First-principles data

| crystal | space group | case | experimental value | method | remark | result |
|---|---|---|---|---|---|---|
| GaAlAs2 | Pmm2 | - | - | vdW-DF2 | doubtful: it includes the strain energy of another functional's geometry | ΔH_f -0.4 eV per atom |
| NbV2N | C2/m | - | - | DFT (PBEsol) | - | lowest zone-center optical phonon frequency (negative if imaginary) 194.7 cm⁻¹; λ_ep 0.397; mean free path l_e of conduction electrons at room temperature 4.993 nm |
| ordered BaMg₀.₅Cd₀.₅ZnSe₃ | C2/m, No. 12 | (010) in-plane biaxial strain of +1.6% | - | optB88-vdW | - | calculated bandgap 1.8 eV |
| MgZnO2 | P-3m1 | +0.5% uniaxial strain along [0001] | MgZnO2 (alloy, P63mc): band gap 4.5 eV (film) | LDA (VWN) | - | calculated direct band gap 1.940 eV |